Calculated properties

When Ba2TiFeO6 in Fm-3m is calculated with optB86b-vdW+SOC, the net magnetic moment is 0.34 μB per atom.
We ran r2SCAN+rVV10 on CaO₄Ru in I4₁/a, no. 88 ((001) biaxial strain, ε_∥ = +1%, ε_⊥ = 0) and found that its net magnetic moment is 0.00 μB per atom.
We ran r2SCAN+rVV10 on F₆FeInSr in P3m1, no. 156 (in the BaInFeF₆ lattice) and found that its net magnetic moment is 0.56 μB per atom.
When Hf₂O₈SnV in Cmm2, no. 35 is calculated with LDA+U, the net magnetic moment is 0.08 μB per atom.
We ran PBEsol+SOC on CrMn₃Ta₂ in R3̄m, no. 166 and found that its net magnetic moment is 0.40 μB per atom.
When Heusler AlCo₂Nb ((001)-plane biaxial strain: +0.8%) is calculated with WC, the net magnetic moment is 0.48 μB per atom. When unstrained AlCo2Nb (Fm-3m) is measured, the saturation moment per atom is 0.3375 μB.
We ran PBEsol+SOC on Co₄Rh in I4/m, no. 87 ((001)-plane biaxial strain: +1%) and found that its net magnetic moment is 1.52 μB per atom.
When Cu₂ScTi in Pmma, no. 51 is calculated with DFT (PBEsol), the net magnetic moment is 0.08 μB per atom.
When C₆CrNb₂TaV₂ in C2, no. 5 is calculated with r2SCAN+SOC (remark: not the ground state), the net magnetic moment is 0.17 μB per atom.
We ran DFT (PBEsol) on spinel nickel germanate (pressure: 4 GPa) and found that its net magnetic moment is 0.57 μB per atom.
When AlFe₂Ge in P4/mmm, no. 123 is calculated with DFT-LDA, the net magnetic moment is 0.00 μB per atom.
We ran HSE06 hybrid DFT on CuFeN in P4/nmm, no. 129 and found that its net magnetic moment is 1.44 μB per atom.
When CdCoS₂ in P4̄m2, no. 115 is calculated with rVV10 (remark: not the ground state), the net magnetic moment is 0.75 μB per atom.
We ran DFT-LDA on Co₅Ge₄Ir₂Ni in Fmm2, no. 42 and found that its net magnetic moment is 0.39 μB per atom.
When F₆GaV in R3̄, no. 148 is calculated with r2SCAN meta-GGA, the net magnetic moment is 0.25 μB per atom.
When AuPtRuV in Pmmm, no. 47 ((100)-plane biaxial strain: -3%) is calculated with r2SCAN+D3(BJ)-ATM (remark: doubtful), the net magnetic moment is 0.09 μB per atom.
When spinel MgO₄V₂ in Fd3̄m, no. 227 ((001)-plane biaxial strain: +2%) is calculated with r2SCAN+D3(BJ)-ATM (remark: not the ground state), the net magnetic moment is 0.57 μB per atom.
We ran HSE06 hybrid DFT on MnSe₂Zn in R3̄m, no. 166 (remark: not the ground state) and found that its net magnetic moment is 1.25 μB per atom.
When CaNi₄O₈ in R3̄m, no. 166 ((0001)-plane biaxial strain: +1%) is calculated with DFT-LDA, the net magnetic moment is 0.14 μB per atom.
When CMn₃Zn in Pm3̄m, no. 221 ((110) biaxial strain, ε_∥ = +2.4%, ε_⊥ = 0) is calculated with MS-B86bl, the net magnetic moment is 1.95 μB per atom. Measurements on unstrained CMn3Zn (cubic perovskite, Pm-3m) find a saturation moment per atom of 0.942 μB (ferromagnetic cubic phase, extrapolated from 231 K).
When Co₄FeMn in P6/mmm, no. 191 (+1.2% uniaxial deformation along [0001]) is calculated with DFT (PBEsol) (remark: doubtful), the net magnetic moment is 0.66 μB per atom.
We ran r2SCAN meta-GGA on NdInOSe2 in P4/nmm (at 3 GPa) and found that its net magnetic moment is 0.60 μB per atom.
When Co₂Fe in C2/c, no. 15 (+1.2% uniaxial deformation along [010]) is calculated with DFT (PBEsol), the net magnetic moment is 1.86 μB per atom.
We ran PBEsol+SOC on CoNiSi₂Zr in I4̄m2, no. 119 and found that its net magnetic moment is 0.14 μB per atom.